Computed values

HfAu8 [I4/mmm] was studied in MACE-MPA-0 (machine-learned potential), where its lowest zone-center optical phonon frequency (negative if imaginary) equals 45.91 cm⁻¹. NbCrPt6 [P-6m2] was studied in DFT-PBEsol, where its B$_0$ equals 268 GPa. tetragonal Sc$_2$BC$_2$ [I4/mmm, tetragonal] (+1.5% biaxial strain in the (001) plane) was studied in AM05, where its electronic DOS in a window of about ±0.2 eV centered on the Fermi energy equals 0.378 states/eV per atom. Within rigid-ion Morse (force field), monoclinic Ba$_2$Si$_3$O$_8$ [P2$_1$, monoclinic] (-0.75% biaxial strain in the (001) plane) is found to have a total energy per atom referenced to zero strain of 0.371 meV per atom and a mean in-plane stress σ$_∥$ (positive = tensile) of -0.483 GPa. Within r²SCAN+D3(BJ), trigonal Zn$_2$Al$_2$S$_2$Se$_3$ [P$\bar{3}$m1, trigonal] is found to have a G$_H$ of 24.07 GPa, a Young's modulus (Voigt–Reuss–Hill average) of 61.02 GPa, an elastic modulus C$_{11}$ of 116.1 GPa, an elastic modulus C$_{12}$ of 41.62 GPa and an elastic modulus C$_{13}$ of 14.31 GPa. Within DFT-PBEsol, Ba5SrTi4O14 [Amm2] (+0.5% uniaxial strain along [001]) is found to have a volume per atom of 13.9 Å³/atom. cubic Hg$_7$Al [Fm$\bar{3}$m, cubic] (on the lattice of Au7Al) was studied in DFT (LDA) (remark: doubtful), where its electronic DOS in a window of about ±0.2 eV centered on the Fermi energy equals 0.262 states/eV per atom. hexagonal La$_3$Ru$_2$NiSn$_3$ [P$\bar{6}$2m, hexagonal] was studied in DFT-r2SCAN, where its electronic DOS in a window of about ±0.2 eV centered on the Fermi energy equals 0.602 states/eV per atom. Ca2Ni3As [R-3m] was studied in DFT-HSE06 (remark: doubtful: it includes the strain energy of another functional's geometry), where its formation energy equals -0.38 eV atom⁻¹. KRuBi2O6 [R3] (-3.6% biaxial strain in the (0001) plane) was studied in DFT-PBEsol, where its out-of-plane strain ε$_⊥$ for the (0001) orientation equals 4.715 %. Within DFT-r2SCAN, hexagonal TaNiGa [P$\bar{6}$2m, hexagonal] is found to have a volumetric mass density of 12.18 g/cm3, a mean nearest-neighbour (NN) spacing of 2.466 Å, a lattice parameter a of 6.294 Å, a unit cell dimension c of 3.690 Å and a smallest separation between any nickel atom and another atom of 2.388 Å. Within DFT-PBEsol, rhombohedral LaAu [R$\bar{3}$m, rhombohedral] is found to have a volumetric mass density of 9.769 g/cm3, a mean nearest-neighbour (NN) spacing of 3.068 Å, a lattice parameter a of 4.139 Å, a unit cell dimension c of 11.54 Å and a smallest separation between any gold atom and another atom of 3.068 Å. monoclinic ordered Mo$_{0.75}$W$_{0.25}$O$_3$ [Cm, monoclinic] (+2% biaxial strain in the (001) plane) was studied in DFT (LDA) (remark: doubtful), where its m$_e$* equals 1.14 mₑ. Within DFT-PBEsol, cubic CuRuFeAl [F$\bar{4}$3m, cubic] is found to have a B$_0$ of 188 GPa. Within PET-OMat-S+D3(BJ) (machine-learned potential), HfSn4S8Se2 [C2/m] is found to have a B$_0$ of 33 GPa. NbVF6 [I4/mmm] (+2% biaxial strain in the (110) plane) was studied in MACE-MPA-0 (machine-learned potential), where its volume per atom equals 17.7 Å³/atom. Within DFT-HSE06, hexagonal GdPdSn [P$\bar{6}$2m, hexagonal] is found to have a B$_0$ of 98 GPa. Within DFT-r2SCAN, Ni4FeRu [Pmmm, No. 47] is found to have an electronic DOS in a window of about ±0.2 eV centered on the Fermi energy of 0.926 states/eV per atom, a spin polarization ratio near the Fermi energy of -17.57 % and a highest spin magnetic moment among all atomic sites of 3.042 Bohr magnetons. Within DFT-PBEsol, rhombohedral ordered MgZr$_{0.5}$Ti$_{0.5}$O$_3$ [R3, rhombohedral] (+2.4% biaxial strain in the (11-20) plane, other dimensions held) is found to have a computed electronic band gap of 3.39 eV. Within PET-MAD-S 1.6 (machine-learned potential), HfTi3Se8 [C2/m] (+1.5% biaxial strain in the (001) plane) is found to have a volume per atom of 23.3 Å³/atom. Within DFT-PBEsol, orthorhombic Ag$_5$In$_2$ [Cccm, orthorhombic] is found to have a volume per atom of 18.6 Å³/atom. Within DFT-r2SCAN, rhombohedral AgInSeTe [R3m, rhombohedral] (+1.2% biaxial strain in the (0001) plane) is found to have an out-of-plane strain ε$_⊥$ for the (0001) orientation of -1.115 %. cubic ordered Mg$_{0.5}$Zn$_{0.5}$Pt$_3$ [Fm$\bar{3}$m, cubic] was studied in DFT-r2SCAN, where its electronic DOS in a window of about ±0.2 eV centered on the Fermi energy equals 0.869 states/eV per atom. rhombohedral Pd$_4$HgO$_8$ [R$\bar{3}$m, rhombohedral] was studied in SevenNet-l3i5 (machine-learned potential), where its formation energy equals -0.27 eV atom⁻¹. Within DFT-r2SCAN, Ba2AgCu4Sb3 [P-4m2] is found to have a volumetric mass density of 7.266 g/cm3, a mean nearest-neighbour (NN) spacing of 2.827 Å, a lattice parameter a of 4.636 Å, a unit cell dimension c of 10.66 Å and a mean first-shell distance ⟨R⟩ for the Cu site of 2.674 Å. NbCo4Al3 [P4/mmm] was studied in MACE-MPA-0 (machine-learned potential), where its elastic modulus C$_{44}$ equals 108.0 GPa, its Poisson's ratio (Voigt–Reuss–Hill average) equals 0.280, its longitudinal sound velocity v$_l$ (polycrystalline) equals 6.802 km/s, its transverse wave speed c$_T$ in a polycrystalline solid equals 3.758 km/s and its θ$_D$^el equals 539.4 K. When CaMoO4 (I41/a) is measured, the formation enthalpy is -1541.4 kJ/mol (single crystal, 298 K). Within DFT-HSE06, powellite (CaMoO$_4$) is found to have a formation energy of -2.59 eV atom⁻¹. Within DFT-PBEsol, rhombohedral SnSb$_3$ [R$\bar{3}$m, rhombohedral] is found to have a volume per atom of 28.8 Å³/atom. In experiments on C8H19AlCl2N2 (P21), the volume is 9.81 Å³/atom (100 K, diffraction). Within DFT (LDA), C8H19AlCl2N2 [P21] is found to have a volume per atom of 8.7 Å³/atom. In experiments on C2H8N6NiS2 (P21/c), a = 9.381, c = 6.057 Å (293 K, X-ray diffraction, on the paper's own axes). C2H8N6NiS2 [P21/c] (at 4 GPa) was studied in r²SCAN+rVV10, where its lattice parameter a equals 9.076 Å, its cell parameter along the b axis equals 6.505 Å, its unit cell dimension c equals 5.560 Å, its volumetric mass density equals 2.443 g/cm3, its mean nearest-neighbour (NN) spacing equals 1.204 Å and its shortest S–neighbor distance in the first coordination shell equals 1.757 Å. trigonal TiAgAl$_3$ [P3m1, trigonal] (at 5 GPa) was studied in DFT-r2SCAN, where its volume per atom equals 17.2 Å³/atom. orthorhombic FeRuN$_4$ [P2$_1$2$_1$2, orthorhombic] was studied in DFT-PBEsol, where its formation energy equals 0.10 eV atom⁻¹.